We ran r²SCAN on OsB (space group I41md) and found that its V/N is 10 Å³ per atom.
We ran rev-vdW-DF2 on Hg3HfCl6 (space group P-1) and found that its V/N is 27 Å³ per atom.
We ran HSE06 on PbHfO3 (space group I4cm) and found that its V/N is 14 Å³ per atom. When PbHfO3 (Pbam) is measured, the volume is 14.10 Å³/atom (100 K, diffraction).
We ran r2SCAN+rVV10 on LiSc (space group Pm-3m) and found that its V/N is 21 Å³ per atom.
When Ti2B2C (space group R-3m) is calculated with r²SCAN, the V/N is 9 Å³ per atom.
We ran r²SCAN on K2Sn2O3 (space group R32) and found that its V/N is 21 Å³ per atom. In experiments on K2Sn2O3 (R-3m), the volume is 21.28 Å³/atom (diffraction).
When HgAlS2 (space group P21/c) is calculated with r2SCAN+rVV10, the V/N is 23 Å³ per atom.
We ran PBEsol on Er3AuGeS7 (space group P63) and found that its V/N is 20 Å³ per atom.